We ran DFT-r2SCAN on CsScMgF6 (P312) and found that its mass per unit volume is 3.188 g/cm³, its ⟨d_NN⟩ is 2.107 Å, its cell length a is 5.440 Å, its unit-cell parameter c is 6.426 Å and its avg. NN distance at the Mg site (6 neighbors) is 1.992 Å. When PtIn4 (Im-3m) is calculated with HSEsol, the lowest zone-center optical phonon frequency (negative if imaginary) is -35.22 1/cm. When Bi2RuFeO6 (P4/mmm) is calculated with HSE12s, the computed bandgap is 0.00 eV. We ran rigid-ion Morse (force field) on BaCa2MgSi2O8 (P-3m1) and found that its atomic volume is 12.7 Å³/atom. When BaCa2MgSi2O8 (P-3) is measured, the volume is 12.38 Å³/atom (diffraction). We ran DFT-PBEsol on NbCo3B2 (P6/mmm) and found that its electronic density of states near the Fermi level (within about 0.2 eV) is 0.524 states/eV per atom, its G_Hill is 175.5 GPa, its polycrystalline Young's modulus (Hill) is 439.4 GPa, its elastic stiffness coefficient c11 is 514.6 GPa, its elastic stiffness coefficient c12 is 136.5 GPa and its elastic stiffness coefficient c13 is 224.0 GPa. We ran DFT-r2SCAN on CsTlTaCl6 (P3m1) and found that its electronic density of states near the Fermi level (within about 0.2 eV) is 1.108 states/eV per atom. When Zn6TeS5 (P31m) is calculated with MN15-L, the electron effective mass is 0.21 m₀. We ran DFT-PBEsol on W2Si3C5 (Imm2) (uniaxially strained by -3% along [010]) and found that its electronic density of states near the Fermi level (within about 0.2 eV) is 0.410 states/eV per atom, its strain-induced change in total energy is 9.759 meV/atom and its uniaxial normal stress (compression negative) is -8.997 GPa. When MnFe3PtCo (Pmm2) is calculated with PET-OMat-S (machine-learned potential), the atomic volume is 11.7 Å³/atom. We ran EAM (force field) on Co7Ag (Fmm2) (+1% biaxial strain in the (001) plane) and found that its atomic volume is 12.1 Å³/atom. When ruthenium(VIII) oxide (C2/c) (-2% (100) biaxial strain) is calculated with PET-OMAD-S+D3(BJ) (machine-learned potential), the atomic volume is 14.5 Å³/atom. We ran DFT-r2SCAN on PbZn3SSe3 (P3m1) and found that its hole effective mass (harmonic mean over directions) is 0.511 m₀. We ran DFT-HSE06 on YCuSTe (R-3m) and found that its computed lowest direct bandgap is 2.111 eV. When SnW2O8 (P-3m1) is calculated with rev-vdW-DF2, the atomic volume is 16.0 Å³/atom. We ran DFT-PBEsol on ordered YTa0.5Nb0.5O4 (P2) and found that its electron effective mass is 2.46 m₀. We ran rev-vdW-DF2 on 1T'-TaTe2 (C2/m) (at 1.5 GPa) and found that its computed bandgap is 0.00 eV. When TaTe2 (C2/m) at ambient pressure is measured, the band gap is 0 eV (metallic, no gap). When Zr2AgNiCu2In2 (P-4m2) is calculated with AM05 (remark: doubtful: it includes the strain energy of another functional's geometry), the formation enthalpy is -0.29 eV atom⁻¹. When SrMg5 (P6/mmm) is calculated with DFT-r2SCAN, the electronic density of states near the Fermi level (within about 0.2 eV) is 0.533 states/eV per atom. When Ca2C3 (Pnnm) is calculated with DFT-PBEsol, the computed lowest direct bandgap is 1.911 eV. When C7H9N (C2/c) (under 6 GPa pressure) is calculated with HSE06+D3, the maximum distance from N to its first-shell neighbors is 1.325 Å and the change in cell volume is -22.82 %. We ran DFT-r2SCAN on Mg2PbGeO4 (Cm) (remark: doubtful) and found that its hole effective mass (harmonic mean over directions) is 2.748 m₀. When ordered Sn0.75Si0.25O2 (I-42m) (same cell size and shape as Zr3SiO8) is calculated with vdW-DF, the electron effective mass is 0.11 m₀. We ran DFT-PBEsol on Ag3CuF8 (R-3m) and found that its formation enthalpy is -1.22 eV atom⁻¹. When Au2HgSiSSe3 (Cm) is calculated with DFT-PBEsol (remark: doubtful: it relaxed to a cell whose proportions differ from the given one's by over 8%), the formation enthalpy is -0.16 eV atom⁻¹.